Within DFT (PBE), Al3AsSb2 [P-4m2] (uniaxial strain ε = +0.75% along [001]) is found to have a V/N of 28 Å^3/atom.

PtNi3Si4 [Pm] was studied in DFT (PBEsol), where its V/N equals 13 Å^3/atom.

Ba2LaTaO6 [C2/m] ((001) biaxial strain, ε = -1%) was studied in DFT (PBEsol), where its V/N equals 16 Å^3/atom.

ordered Ta0.5Nb0.5O2 [Pmmm] was studied in DFT (PBEsol), where its V/N equals 12 Å^3/atom.

Mg2BVO6 [R3] (uniaxial strain ε = -3% along [11-20]) was studied in PET-MAD-S 1.6 (machine-learned potential), where its V/N equals 9 Å^3/atom.

LaIrSi3 [I4mm] ((001) biaxial strain, ε = -3%) was studied in optB88-vdW, where its V/N equals 18 Å^3/atom. As measured, unstrained LaIrSi3 (I4mm) has a volume of 17.99 Å³/atom (diffraction).

ordered Hf0.5Zr0.5C [R-3m] (uniaxial strain ε = -2.4% along [1-100]) was studied in PET-OMat-S (machine-learned potential), where its V/N equals 13 Å^3/atom.

Within DFT (PBEsol), PtCu6 [R-3m] (at 10 GPa) is found to have a V/N of 12 Å^3/atom.

Within PET-OMAD-S (machine-learned potential), R8 Si [R-3] is found to have a V/N of 18 Å^3/atom. Measurements on Si (Fd-3m) find a volume of 20.02 Å³/atom (diffraction).

Si2GeSn [R3m] (-1.2% biaxial strain in the (0001) plane) was studied in GFN1-xTB (tight binding), where its V/N equals 24 Å^3/atom.

Within PET-OMat-S (machine-learned potential), SbNO [P21/c] is found to have a V/N of 12 Å^3/atom.

ordered Hg0.5Zn0.5S [P3m1] was studied in PET-OMat-S+D3(BJ) (machine-learned potential), where its V/N equals 23 Å^3/atom.

Within DFT (LDA), Ti2Ag [P63/mmc] (remark: doubtful) is found to have a V/N of 16 Å^3/atom.

Within DFT (PBEsol), HfZr4WN6 [Pm] is found to have a V/N of 11 Å^3/atom.

Within MACE-MPA-0 (machine-learned potential), ordered Mg0.5Zn0.5O [R-3m] (uniaxial strain ε = +1.5% along [0001]) is found to have a V/N of 10 Å^3/atom.

MgGe3Cd2O6 [P4mm] (at a pressure of 3 GPa) was studied in rev-vdW-DF2, where its V/N equals 14 Å^3/atom.